{"compound": "KCdAs", "space_group": "P4/nmm, no. 129", "method": "SevenNet-0 (machine-learned potential)", "E_f [eV/atom]": -0.45}
{"compound": "TiPS", "space_group": "P4/nmm, no. 129", "method": "optB86b-vdW", "mean density of states in a window of roughly ±0.2 eV centred on EF [states/eV per atom]": 0.509}
{"compound": "BaCu2Sn2", "space_group": "C2/m", "method": "HSE", "E_f [eV/atom]": -0.39}
{"compound": "Ba₃Ca", "space_group": "Fm3̄m, no. 225", "method": "LDA", "mean density of states in a window of roughly ±0.2 eV centred on EF [states/eV per atom]": 1.617, "Fermi-surface average of vF [10⁵ m/s]": 2.221}
{"compound": "SrAg₂Si₂", "space_group": "I4/mmm, no. 139", "method": "WC", "mean density of states in a window of roughly ±0.2 eV centred on EF [states/eV per atom]": 0.296}
{"compound": "InGa5P3As3", "space_group": "P3m1", "method": "r²SCAN", "conduction-band effective mass [mₑ]": 0.09}
{"compound": "ScIn2GaO6", "space_group": "P-6m2", "method": "vdW-DF3-opt1", "calculated lowest direct bandgap [eV]": 1.938}
{"compound": "Zr₃Co₄Zn", "space_group": "R3̄m, no. 166", "method": "r²SCAN", "density [g/cc]": 7.895, "avg. NN distance rNN [angstrom]": 2.644, "lattice parameter along the a axis [angstrom]": 4.394, "c [angstrom]": 21.70, "average Zr-site bond length (first coordination sphere) [angstrom]": 2.836}
{"compound": "InZn", "space_group": "I41/amd", "method": "HSE", "mean density of states in a window of roughly ±0.2 eV centred on EF [states/eV per atom]": 0.340, "Fermi-surface average of vF [10⁵ m/s]": 15.85}
{"compound": "AgAlS₂", "space_group": "R3̄m, no. 166", "system": "+2% biaxial strain in (0001), no Poisson relaxation", "method": "DD-RSH-CAM", "calculated lowest direct bandgap [eV]": 3.442, "measured": "unstrained AgAlS2 (chalcopyrite, I-42d): band gap = 3.13 eV"}
{"compound": "ZrNiCuSi₂", "space_group": "I4̄m2, no. 119", "method": "MACE-MPA-0 (machine-learned potential)", "remark": "without LO-TO splitting", "highest optical phonon frequency at Γ [cm^-1]": 459}
{"compound": "Ga₃B₄P₇", "space_group": "I4̄m2, no. 119", "method": "GGA-PBEsol", "single-crystal elastic constant C33 [GPa]": 242.9, "single-crystal elastic constant C44 [GPa]": 106.0, "polycrystalline Poisson's ratio ν (Hill average)": 0.205, "Vickers hardness (empirical model) [GPa]": 13.71, "vL (polycrystal) [km/s]": 8.086, "isotropic aggregate VS [km/s]": 4.923}
{"compound": "Si₉C", "space_group": "R3m, no. 160", "method": "vdW-DF3-opt1", "V/N [Å3/atom]": 18.3}
{"compound": "GeSi₃", "space_group": "Pmm2, no. 25", "method": "PET-MAD-S 1.6 (machine-learned potential)", "V/N [Å3/atom]": 20.8}
{"compound": "C2SbO3", "space_group": "C2/m", "method": "r²SCAN+D3(BJ)", "V/N [Å3/atom]": 13.1}
{"compound": "K2MoO2S2", "space_group": "C2/c", "method": "r²SCAN", "E_f [eV/atom]": -1.72}
{"compound": "Na₂CuPS₄", "space_group": "I4̄2m, no. 121", "method": "GGA-PBEsol", "remark": "doubtful: the cell is unstable against strain in DFT", "single-crystal elastic constant C11 [GPa]": 56.91, "single-crystal elastic constant C12 [GPa]": 40.97, "single-crystal elastic constant C13 [GPa]": 31.33, "single-crystal elastic constant C33 [GPa]": 83.93, "single-crystal elastic constant C44 [GPa]": -10.51}
{"compound": "Mg3CdO4", "space_group": "P-6m2", "method": "HSE", "V/N [Å3/atom]": 12.4}
{"compound": "Y3Cd2Ag", "space_group": "P4/mmm", "method": "GGA-PBEsol", "V/N [Å3/atom]": 24.4}
{"compound": "Cr₃Si", "space_group": "Pm3̄n, no. 223", "system": "under biaxial strain of -3% in the (111) plane", "method": "BLYP", "V/N [Å3/atom]": 11.6, "measured": "unstrained Cr3Si (Pm-3n): volume = 11.81 Å³/atom (diffraction)"}
{"compound": "ZrSn3O8", "space_group": "Cm", "method": "GGA-PBEsol", "calculated band gap [eV]": 2.00}
{"compound": "ZrPt₂Se₅Te", "space_group": "Cm, no. 8", "method": "SCAN+rVV10", "calculated lowest direct bandgap [eV]": 0.729}
{"compound": "Ba8Ge2AsP", "space_group": "I4/mmm", "method": "SCAN", "remark": "doubtful: it includes the strain energy of another functional's geometry", "E_f [eV/atom]": -0.77}
{"compound": "Pb₃Nb₂O₈", "space_group": "R3̄m, no. 166", "method": "HSE", "frequency of the lowest Γ-point optical mode (negative values denote imaginary frequencies) [cm^-1]": -48.30}